Simulation summary

Formula & Space group & System & Theory & Remark & Result & expt. \\
\hline
silver chromium chloride (Ag$_2$CrCl$_6$) & P$\bar{1}$ & - & hybrid DFT (HSE06) & without spin-orbit coupling & minimum direct CB1–CB2 splitting near the CBM (HSE06, up to 5 eV) 2.48 eV; HSE06 mean in-plane electron mass m*$_∥$ 2.43 m₀ & - \\
La$_2$Pd$_{15}$Ag$_2$ intermetallic & R$\bar{3}$m & - & DFT (PBEsol) & - & intrinsic (phonon-limited) resistivity along the easy transport direction at room temperature 57.36 μΩ cm; ρ$_{max}$/ρ$_{min}$ over crystal directions 1.32; phonon-limited electrical resistivity at 77 K from the Ziman formula 12.64 μΩ cm; temperature coefficient of the phonon-limited resistivity at room temperature 0.347 % per K; Drude transport lifetime τ$_{tr}$ at room temperature 8.9 fs; unscreened plasma energy ħω_p calculated with the PBEsol functional 2.97 eV & - \\
niobium cobalt boride (NbCoB$_2$) & Pnma & - & DFT (r2SCAN) & - & maximum local magnetic moment 1.13 μB; saturation magnetisation μ_0M_s 0.00 T; abs(P(E$_F$)) 0.00 %; energetic preference for ferromagnetism over the lowest-lying alternative ordering -19 meV per magnetic atom & - \\
Li$_4$Ag$_4$Cd$_3$ intermetallic & Immm & - & DFT (r2SCAN) & - & computed band gap 0.00 eV & - \\
Ag2CdSiSe2S2 & C2 & - & vdW-DF-cx & - & magnetic moment per atom 0.00 μ_B/atom & - \\
LaTiSbO6 & P312 & - & hybrid DFT (HSE06) & - & magnetic moment per atom 0.00 μ_B/atom & - \\
Cr$_3$Te$_2$S$_2$ & C2/m & - & DFT (r2SCAN) & - & V/N 21.6 Å³ per atom & - \\
Tl$_6$TeO$_{12}$ & R$\bar{3}$ & - & r2SCAN+rVV10 & - & mass density 10.02 g/cm^3; ΔE vs. competing phases -33 meV atom⁻¹; cohesion energy 3.63 eV atom⁻¹ & - \\
Ca3TeO6 & R-3 & - & DFT (r2SCAN) & - & mass density 4.06 g/cm^3; ΔE vs. competing phases -75 meV atom⁻¹; cohesion energy 5.18 eV atom⁻¹ & - \\
TmSc2Bi & Cmcm & - & r2SCAN, with independent particles & - & thin-film extinction coefficient (k) at λ = 365 nm 2.18; refractive index n of the film at 365 nm 2.78 & - \\
Pb$_2$B$_2$O$_5$ & P2$_1$/c & (101) face & r2SCAN+rVV10 & - & γ$_{surf}$ 0.55 J m⁻² & - \\
magnesium nickel oxide (Mg$_3$NiO$_4$) & Pm$\bar{3}$m & - & r2SCAN+DMFT at 600 K with no U on the anions, paramagnetic, at long wavelengths & - & long-wavelength refractive index from DMFT 1.80 & - \\
titanium vanadium carbide (TiVC$_2$) & C2/m & - & DFT (r2SCAN) & - & formation energy -0.76 eV atom⁻¹ & - \\
thorium copper silicide (Th$_3$Cu$_4$Si$_4$) & Immm & - & Eliashberg theory (on r2SCAN's linear response, with PBEsol's spin-orbit correction) & - & λ⟨ω²⟩ (r2SCAN, with any SOC correction) 190 meV²; logarithmic average phonon frequency ω$_{log}$ in r2SCAN, including any spin-orbit correction 15.2 meV & - \\
langbeinite-type Tl$_2$Mn$_2$(SO$_4$)$_3$ & - & (100) face & r2SCAN+U & - & valence band maximum below the vacuum level 6.34 eV & - \\
samarium manganese titanium oxide (Sm$_2$MnTiO$_6$) & P2$_1$/c & - & Boltzmann equation in r2SCAN+U & - & relative contribution of phonon coherences to the lattice thermal conductivity at room temperature (BTE, r2SCAN+U) 12.16 %; average frequency-normalised phonon broadening at room temperature from r2SCAN+U Boltzmann transport calculations 3.20 % & - \\
strontium iridium copper silicide (Sr$_2$Ir$_2$CuSi$_3$) & Amm2 & - & DFT (r2SCAN) & - & magnetic moment per atom 0.00 μ_B/atom & - \\
BiPdSe & P213 & - & r2SCAN+rVV10 & - & formation energy -0.42 eV atom⁻¹ & - \\
β-erbium disilicate & - & - & hybrid DFT (HSE06) & - & V/N 12.8 Å³ per atom & Er2Si2O7 (P21/c): volume 12.69 Å³/atom (diffraction) \\
rutile TiO2 & P42/mnm & (110) surface & DFT (r2SCAN) & - & valence band maximum below the vacuum level 7.60 eV & ionisation energy 8 eV ((110) face) \\
SiSe$_2$ (silicon diselenide) & P2$_1$/c & wavelength: 280, thickness: 2000, diameter: 50, bias: 3, gap: HSE06, bands: semilocal & AMSET (on r2SCAN's bands) & - & μ$_e$ in the photodiode 50.6 cm²/(V s); hole mobility in the photodiode 11.0 cm²/(V s) & - \\
zirconium titanium carbide (ZrTiC) & Imma & - & r2SCAN, from the optical spectrum & - & free-carrier plasma energy 2.07 eV & - \\
rubidium silver telluride (RbAg$_3$Te$_2$) & P$\bar{1}$ & without spin polarization & r2SCAN+rVV10 & - & mass density 6.55 g/cm^3; cohesion energy 3.01 eV atom⁻¹ & - \\
AgHg$_2$BSe$_4$ & I$\bar{4}$2m & - & r2SCAN+rVV10 & - & V/N 23.8 Å³ per atom & - \\